Calculated properties

We ran r2SCAN meta-GGA on S5 Te1 Y4 (space group C2/m, No. 12) and found that its formation energy is -2.20 eV/atom. When Mg3 O8 Si2 Zn1 (space group R-3m, No. 166) is calculated with r2SCAN meta-GGA, the formation energy is -2.81 eV/atom. We ran MACE-MPA-0 (machine-learned potential) on Ag1 Ga1 Se3 Zn1 (space group Cm, No. 8) and found that its formation energy is -0.54 eV/atom. We ran optB88-vdW on Ba1 O2 Sr1 (space group I4_1/amd, No. 141) and found that its formation energy is -3.07 eV/atom. When SrCdO2 (space group Pnma) is calculated with DFT (PBEsol), the formation energy is -1.96 eV/atom. We ran DFT (PBEsol) on ScInZnSe3 (space group Cmcm) and found that its formation energy is -0.98 eV/atom. We ran PET-OMat-S (machine-learned potential) on SiSe2 (space group P41212) and found that its formation energy is -0.07 eV/atom. Experiment gives SiSe2 (Ibam) a formation enthalpy of -180 kJ/mol (298 K, thermochemical tables). When Fe2 Mo1 N1 Sc1 (space group P4/mmm, No. 123) is calculated with r2SCAN+rVV10 (remark: not the ground state; doubtful: it includes the strain energy of another functional's geometry), the formation energy is -0.19 eV/atom. We ran SevenNet-l3i5 (machine-learned potential) on VP (space group Cmcm) (remark: doubtful: it relaxed to a cell whose proportions differ from the given one's by over 8%) and found that its formation energy is -0.63 eV/atom. Measurements on VP (P63/mmc) find a formation enthalpy of -255.2 kJ/mol (298 K, relative to red phosphorus). We ran vdW-DF-cx on stannite Ag2CdSnS4 and found that its formation energy is -0.44 eV/atom. As measured, Ag2CdSnS4 (phase not stated) has a formation enthalpy of -383.3 kJ/mol (298 K). When Cu2 La1 Sc1 (space group Fm-3m, No. 225) is calculated with DFT (PBEsol), the formation energy is -0.09 eV/atom. We ran DFT-LDA on Al1 As2 B3 N2 (space group Cm, No. 8) and found that its formation energy is -0.39 eV/atom. We ran SevenNet-0 (machine-learned potential) on Ga2SSe2 (space group Cm) and found that its formation energy is -0.61 eV/atom. When Ca2 Cu2 Ge1 Si1 (space group P-6m2, No. 187) is calculated with SevenNet-0 (machine-learned potential), the formation energy is -0.43 eV/atom. We ran DFT-LDA on Se4 Sn2 Ta1 Te2 (space group C2/m, No. 12) (remark: doubtful: it includes the strain energy of another functional's geometry) and found that its formation energy is -0.31 eV/atom. When Ag4 Cu1 (space group I4/mmm, No. 139) is calculated with DFT (PBEsol), the formation energy is 0.04 eV/atom. We ran OFR2 on Al3 Ca1 Sr2 (space group P4/mmm, No. 123) (remark: doubtful: it includes the strain energy of another functional's geometry) and found that its formation energy is -0.16 eV/atom. When InBi (space group F-43m) is calculated with DFT (PBEsol), the formation energy is 0.06 eV/atom. When Ag1 Al1 Hf1 Pd1 (space group F-43m, No. 216) is calculated with vdW-DF-cx, the formation energy is -0.49 eV/atom. When Ca3Mg3In2 (space group P-62m) is calculated with HSE06 hybrid DFT (remark: doubtful: it includes the strain energy of another functional's geometry), the formation energy is -0.21 eV/atom. When Pt2 Sc1 Sn1 (space group P6_3/mmc, No. 194) is calculated with TM, the formation energy is -0.95 eV/atom. When Mg1 Ru1 Zn1 (space group Imma, No. 74) is calculated with optB86b-vdW, the formation energy is -0.08 eV/atom. When tetragonal SiS2 (space group I-42d) is calculated with TM, the formation energy is -0.75 eV/atom. As measured, SiS2 (Ibam) has a formation enthalpy of -250.6 kJ/mol (298 K). We ran MACE-MPA-0 (machine-learned potential) on Mg4InGaAs2N8 (space group Pm) and found that its formation energy is -0.45 eV/atom. When Mg4 S4 Se1 Te1 Zn2 (space group Cm, No. 8) is calculated with DFT-LDA, the formation energy is -1.11 eV/atom. When Ag2ZnTiTe4 (space group I-4) is calculated with r2SCAN meta-GGA, the formation energy is -0.41 eV/atom. We ran r2SCAN meta-GGA on YTeCl (space group P4/nmm) and found that its formation energy is -2.05 eV/atom. When Ca2 Ir1 (space group Fm-3m, No. 225) is calculated with HSE06 hybrid DFT, the formation energy is -0.16 eV/atom. We ran DFT (PBEsol) on MgCd3O4 (space group Pmmm) and found that its formation energy is -1.46 eV/atom. We ran r2SCAN meta-GGA on Cd2 Mg2 S3 Se1 (space group P1, No. 1) and found that its formation energy is -1.15 eV/atom. When Cu2 S1 Sc2 Te3 (space group C2, No. 5) is calculated with r2SCAN meta-GGA, the formation energy is -0.99 eV/atom. When Mg1 O1 Zr3 (space group Pm-3m, No. 221) is calculated with HSE06 hybrid DFT, the formation energy is -1.04 eV/atom.